WSnS4 (P-3m1, No. 164), Se_S (site 3 of 4), sublattice concentration 1/24
functional: DFT-LDA
substitutional energy: 0.4 eV

Ta2V2CN3 (P3m1, No. 156)
functional: vdW-DF2
average DOS within approximately ±0.4 eV of the Fermi level: 0.727 states/eV per atom

Rh7Co (Fm-3m)
functional: DFT-LDA
remark: not the ground state
average DOS within approximately ±0.4 eV of the Fermi level: 1.473 states/eV per atom
spin polarization around the Fermi energy: 1.92 %
largest on-site spin moment: 1.544 μ_B

Na2Ta2SeS3(11-20) surface (P3m1, No. 156), 6.8 Å thick
functional: HISS
remark: doubtful: it includes the strain energy of another functional's geometry
E_surf: 1.3 J m-2

CrNiP(010) surface (Pnma, No. 62), 7.0 Å thick
functional: HSE
remark: not the ground state
average DOS within approximately ±0.2 eV of the Fermi level: 0.248 states/eV per atom
spin polarization around the Fermi energy: 34.26 %
largest on-site spin moment: 3.451 μ_B

MgLaRhSi2 (I-4m2, No. 119), Bi_Si, sublattice concentration 1/10
functional: HSE
substitutional energy: 0.5 eV

Ca2PtAu(010) surface (Amm2, No. 38), 3.9 Å thick
functional: HSE
remark: doubtful: it includes the strain energy of another functional's geometry
E_surf: 0.8 J m-2

Pb2CdSeTe2 (C2/m, No. 12)
functional: HISS
remark: doubtful
electron effective mass: 0.21 mₑ

Nb13Rh3 (Amm2), Ag substituting for Rh (next to 12 Nb and 2 Rh), 1 in 6
functional: r²SCAN
average DOS within approximately ±0.4 eV of the Fermi level: 0.816 states/eV per atom

Ca2VO4(010) surface (Pbam, No. 55), 13.7 Å thick
functional: r2SCAN+D3(BJ)-ATM
IP: 2.9 eV

Al2MnWO8 (Cmmm, No. 65)
functional: PET-OMat-S (machine-learned potential)
remark: without LO-TO splitting
ω_max(Γ): 850 cm^-1

YAlSn2 (P4/mmm)
functional: AM05
average DOS within approximately ±0.4 eV of the Fermi level: 0.468 states/eV per atom

lanarkite-type Pb2MoO5, W_Mo, doped with 16.7% tungsten
functional: HSE
calculated widest gap in the density of states around EF: 4.094 eV
calculated energy gap between occupied and unoccupied states: 4.094 eV
experiment: undoped Pb2MoO5 (C2/m): band gap 4.25 eV (single crystal, optical absorption edge)

trirutile-type MgBi2O6, Sc_Bi, sublattice concentration 1/8
functional: HSE
total magnetization of the cell: 2 μ_B
largest on-site spin moment: 0.575 μ_B

Li2BrI (Cm), (010) surface, 4.3 Å film
functional: DFT-LDA
remark: doubtful: it includes the strain energy of another functional's geometry
E_surf: 0.2 J m-2

Cd2ZnSe3 (P3m1, No. 156)
functional: HISS
calculated widest gap in the density of states around EF: 2.027 eV
calculated energy gap between occupied and unoccupied states: 2.027 eV
experiment: Cd2ZnSe3 (alloy, P63mc): band gap 1.99 eV (295 K, photoluminescence)